## Na2ZnSn2S6 [Fdd2]
r2SCAN+rVV10 results
computed Eg (direct): 2.18 eV
experiment: band gap = 2.71 eV (orthorhombic)

## rhodium metal (Rh) [Fm-3m]
optB86b-vdW results
mean atomic volume: 13.8 Å³ per atom
experiment: volume = 13.75 Å³/atom (diffraction)

## Heusler Co2MnSi [Fm-3m]
MACE-MPA-0 (a learned potential that was trained on PBE), at its own relaxed structure and not DFT's results
heat of formation: -0.43 eV per atom
experiment: formation enthalpy = -169.6 kJ/mol (powder, 298 K, high-temperature direct synthesis calorimetry)

## hcp Zn [P63/mmc]
r2SCANh results
mean atomic volume: 14.6 Å³ per atom
experiment: volume = 15.21 Å³/atom (diffraction)

## Al2SiO4(OH)2 [Pnma]
BLYP results
mean atomic volume: 8.6 Å³ per atom

## boron subphosphide (B6P) [R-3m], r2SCAN-optimized structure
evGW0 results
computed bandgap energy: 3.44 eV
experiment: band gap = 3.35 eV

## LuCoC2 [Amm2]
RPBE results
mean atomic volume: 11.8 Å³ per atom

## tetragonal TlInSe2 [I4/mcm], on the r2SCAN+rVV10 structure
HSE06 with spin-orbit coupling results
computed bandgap energy: 0.89 eV
experiment: band gap = 1.2 eV (indirect)

## CsTa3O6(SeO3)2 [P-3m1]
GGA-PBEsol results
computed Eg (direct): 2.63 eV

## spinel cadmium chromite
vdW-DF3-opt2 results
spin moment of chromium: 2.36 Bohr magnetons

## CsDyCdSe3 [Cmcm]
HSE06+D3 results
remark: 4f levels left out
computed bandgap energy: 3.03 eV
experiment: band gap = 2.57 eV (single crystal, (010) face)

## wurtzite beryllium oxide
r2SCANh results
unit-cell parameter a: 2.684 angstrom
lattice parameter c: 4.359 angstrom
experiment: a = 2.69, c = 4.39 Å (wurtzite, 293 K)

## sillenite-type bismuth silicon oxide, r2SCAN-optimized structure
PBE0 results
computed Eg (direct): 4.62 eV

## iodine monochloride (ICl) [P21/c]
r2SCAN-L results
computed Eg (direct): 1.92 eV

## A15 Mo3Ga [Pm-3n]
BEEF-vdW, with its ensemble's spread results
heat of formation: -0.14 eV per atom
experiment: formation enthalpy = -66.4 kJ/mol, or -0.172 eV/atom (powder, high-temperature direct synthesis calorimetry)

## fluorite-type SrCl2 [Fm-3m]
DFT-LDA results
optical dielectric constant: 3.13
experiment: electronic permittivity = 2.72 (fluorite, low temperature)

## fluorite-type cobalt disilicide [Fm-3m]
OFR2 results
vL: 7.66 km s⁻¹
transverse elastic wave velocity: 3.86 km s⁻¹
Debye temperature TD: 552 K
experiment: Debye temperature = 510 K

## scandium fluoride (ScF3) [Pm-3m]
r2SCAN0 results
computed Eg (direct): 10.69 eV

## KAg2SbS3 [P-1]
PBE0 results
computed bandgap energy: 3.38 eV

## cesium silver antimony chloride double perovskite
DFT-LDA results
unit-cell parameter a: 10.383 angstrom
experiment: a = 10.664 Å (single crystal, 213 K, single-crystal X-ray diffraction)

## A15 niobium-germanium
revPBE+D3 results
vL: 5.78 km s⁻¹
transverse elastic wave velocity: 2.96 km s⁻¹
Debye temperature TD: 390 K
experiment: longitudinal speed of sound = 5.78 km/s (300 K), transverse speed of sound = 2.9 km/s (300 K), Debye temperature = 302 K (calorimetric, crystalline, low-temperature limit)

## pseudobrookite magnesium dititanate
optB86b-vdW results
mean atomic volume: 11.4 Å³ per atom
experiment: volume = 11.37 Å³/atom (diffraction)

## danburite (CaSi2B2O8)
RPBE results
mean atomic volume: 11.2 Å³ per atom
experiment: volume = 10.45 Å³/atom (298 K, diffraction)

## inverse spinel iron orthotitanate [Imma]
HSE06+D3 results
remark: D3 may have made this false
computed bandgap energy: 1.24 eV
experiment: Fe2TiO4 (Fd-3m): band gap = 2.12 eV